Computed values

DFT-HSE06 run on BiPtLaO6 (#149) finished: cell volume per atom = 14.5 A^3/atom
SCAN run on ordered HfTe0.5Se0.5 (#7) finished: formation energy = -0.90 eV per atom
DD-PBE0 run on ZrAuGa (F-43m), -0.75% uniaxial strain along [001] finished: calculated smallest valence-to-conduction band gap at the same k-point = 0.756 eV
PET-OMat-S+D3(BJ) (machine-learned potential) run on B7NP6 (#146) finished: formation energy = -0.44 eV per atom
LC-ωPBE run on Be4Li2NaKP4 (#12) finished: calculated VBM–CBM gap = 6.35 eV
DFT-HSE06 run on CuK2RbCsAs2 (#160) finished: cell volume per atom = 39.9 A^3/atom
DFT-HSE06 run on CuAgBa2Sb2 (#187) finished: K_0 = 43 GPa
DFT-PBEsol run on silicon carbide (#8) finished: cell volume per atom = 10.4 A^3/atom; vs experiment: SiC (R3m): volume 10.34 Å³/atom (diffraction)
SevenNet-l3i5 (machine-learned potential) run on SC16 gallium(III) arsenide, [001] axis strained uniaxially by +3% (remark: without LO-TO splitting) finished: highest phonon wavenumber at q = 0 (without LO–TO splitting) = 210 cm^-1; vs experiment: unstrained GaAs (F-43m): highest zone-centre phonon 268.2 cm⁻¹ (far-infrared ellipsometry)
DD-RSH-CAM+SOC run on Ag2Sr2S2Se (#12) finished: calculated VBM–CBM gap = 2.35 eV
r2SCAN+D3(BJ) run on HgHBr (P1) (remark: doubtful) finished: cell volume per atom = 25.7 A^3/atom
vdW-DF3-opt1 run on W4TiTa3 (#123) finished: cell volume per atom = 16.3 A^3/atom
DFT-PBEsol run on SrAg4Sb2 (#166), in the unit cell of Ag4SrAs2 finished: lowest optical-branch frequency at the BZ center (negative for an imaginary mode) = 63.75 cm^-1
DFT-r2SCAN run on Cd2SeTe (P-4m2), -1.5% uniaxial strain along [001] finished: a-axis lattice constant = 4.525 angstrom, c-axis lattice parameter = 6.232 angstrom, D_calc = 5.615 g/cm3, mean nearest-neighbour (NN) spacing = 2.717 angstrom, minimum distance from Te to its nearest neighbors = 2.812 angstrom, distance from Te to its farthest first-shell neighbor = 2.812 angstrom
rev-vdW-DF2 run on 2H-molybdenum ditelluride (#194), [1-100] axis strained uniaxially by +2.25% finished: calculated smallest valence-to-conduction band gap at the same k-point = 0.937 eV; vs experiment: unstrained MoTe2 (P63/mmc): smallest direct gap 1.03 eV (room-temperature photoluminescence)
PBE0 run on Al2Ga2InSb5 (#44) finished: calculated smallest valence-to-conduction band gap at the same k-point = 1.623 eV
rVV10 run on Hf3S2Se2Te2 (P3m1), -1.5% biaxial strain in the (0001) plane finished: cell volume per atom = 26.0 A^3/atom
PET-OMat-S (machine-learned potential) run on B2Al2NAsP2 (#5) finished: Hill shear modulus = 78.24 GPa, isotropic Young's modulus in the Voigt–Reuss–Hill (VRH) scheme = 195.1 GPa, maximum zone-centre phonon frequency ω_max of the modelled cell = 792.8 cm^-1, formation energy referenced to the C2 phases of B2Al2NP3 and B2Al2NAs3 = -13.64 meV/atom, Poisson's ratio from the Hill-averaged bulk and shear moduli = 0.247, longitudinal wave velocity of the polycrystalline aggregate = 8.300 km s⁻¹
DFT-r2SCAN run on CuNi2PdSc4 (#166), -0.5% biaxial strain parallel to (10-10) finished: lowest optical-branch frequency at the BZ center (negative for an imaginary mode) = 71.82 cm^-1
DFT-PBEsol run on CsTlCu2Br2Cl2 (C2) finished: one-third of the trace of the high-frequency dielectric tensor = 3.740, zero-frequency electronic refractive index (directional average) = 1.934
DFT-HSE06 run on AlGa4P4As (#119) (remark: without LO-TO splitting) finished: highest phonon wavenumber at q = 0 (without LO–TO splitting) = 460 cm^-1
DFT-PBEsol run on PtIr2 (#71), in the unit cell of Ir2Ni (remark: without LO-TO splitting) finished: highest phonon wavenumber at q = 0 (without LO–TO splitting) = 227 cm^-1
LAK run on Mg2CdSc6In3 (C2/m) (remark: doubtful: it includes the strain energy of another functional's geometry) finished: formation energy referenced to the P4/mmm phases of MgSc2In and CdSc2In = 4.726 meV/atom
DFT-r2SCAN run on RbBrCl2 (P63/mmc) (remark: without LO-TO splitting) finished: highest phonon wavenumber at q = 0 (without LO–TO splitting) = 298 cm^-1
PET-OMAD-S (machine-learned potential) run on Os4Si3Ge (R3) finished: elastic stiffness constant C44 = 55.92 GPa, Poisson's ratio from the Hill-averaged bulk and shear moduli = 0.358, longitudinal wave velocity of the polycrystalline aggregate = 4.401 km s⁻¹, polycrystalline shear wave velocity = 2.070 km s⁻¹, Debye temperature from elastic constants = 290.2 K
vdW-DF3-opt1 run on chromium tetraboride (#71) finished: cell volume per atom = 7.4 A^3/atom; vs experiment: volume 7.48 Å³/atom (293 K, diffraction)
DFT-HSE06 run on Cu2SrSe2 (#139) finished: calculated smallest valence-to-conduction band gap at the same k-point = 1.732 eV
optB88-vdW run on In2SiGeO7 (#4) (remark: doubtful: it includes the strain energy of another functional's geometry) finished: formation energy referenced to the P21/c phases of In2Si2O7 and In2Ge2O7 = 5.809 meV/atom
DFT-HSE06 run on Al4InSb3As2 (#119) finished: K_0 = 60 GPa
PET-OMat-S (machine-learned potential) run on PdFe4Cr (#216) (remark: without LO-TO splitting) finished: highest phonon wavenumber at q = 0 (without LO–TO splitting) = 374 cm^-1
r2SCAN+D3(BJ)-ATM run on TaTlNa2Se4 (#121) finished: calculated smallest valence-to-conduction band gap at the same k-point = 2.038 eV
r2SCAN+D3(BJ) run on Zr3SeTe5 (#156), -1.6% biaxial strain parallel to (0001) (remark: without LO-TO splitting) finished: highest phonon wavenumber at q = 0 (without LO–TO splitting) = 241 cm^-1